Calculated properties

Within DFT (r2SCAN), CuScSe2 (No. 156) is found to have a volume of 20.9 A^3/atom.

BaCrO4 (I41/a) was studied in r2SCAN+rVV10, where its volume equals 15.4 A^3/atom. Experimentally, BaCrO4 (Pnma) has a volume of 15.38 Å³/atom (diffraction).

Sc2GeTe4 (No. 12) was studied in DFT (r2SCAN), where its volume equals 30.1 A^3/atom.

Within r2SCAN+rVV10, TaNi5 (C2/m) is found to have a volume of 11.4 A^3/atom.

Within DFT (r2SCAN), Cu2Al2Te3S (No. 5) is found to have a volume of 24.8 A^3/atom.

Within DFT (r2SCAN), KCuSn3 (I4mm) is found to have a volume of 26.2 A^3/atom.

Within DFT (r2SCAN), InSbSe (No. 55) is found to have a volume of 31.9 A^3/atom.

chalcopyrite AgGaSe2 (I-42d) was studied in HSEsol, where its volume equals 24.1 A^3/atom. Measurements on it find a volume of 24.42 Å³/atom (diffraction).

Hf6Rh7Ga16 (No. 225) was studied in DFT (r2SCAN), where its volume equals 15.8 A^3/atom.

ScAuAl2 (No. 63) was studied in r2SCAN+rVV10, where its volume equals 17.7 A^3/atom.

Zr2Mn3Ir (R-3m) was studied in DFT (r2SCAN), where its volume equals 16.4 A^3/atom.

Sr2MnAs2 (No. 72) was studied in DFT (r2SCAN), where its volume equals 27.3 A^3/atom.

Within DFT (r2SCAN), SmAlO3 (Pnma) is found to have a volume of 10.4 A^3/atom. When SmAlO3 (Pnma) is measured, the volume is 10.46 Å³/atom (diffraction).

Within r2SCAN+rVV10, CuAl5O8 (No. 216) is found to have a volume of 9.2 A^3/atom.

orthorhombic perovskite NdScO3 was studied in DFT (r2SCAN), where its volume equals 13.0 A^3/atom. Measurements on NdScO3 (Pnma) find a volume of 12.91 Å³/atom (diffraction).

Within DFT (r2SCAN), CsAgO (No. 139) is found to have a volume of 27.2 A^3/atom. When it is measured, the volume is 26.96 Å³/atom (diffraction).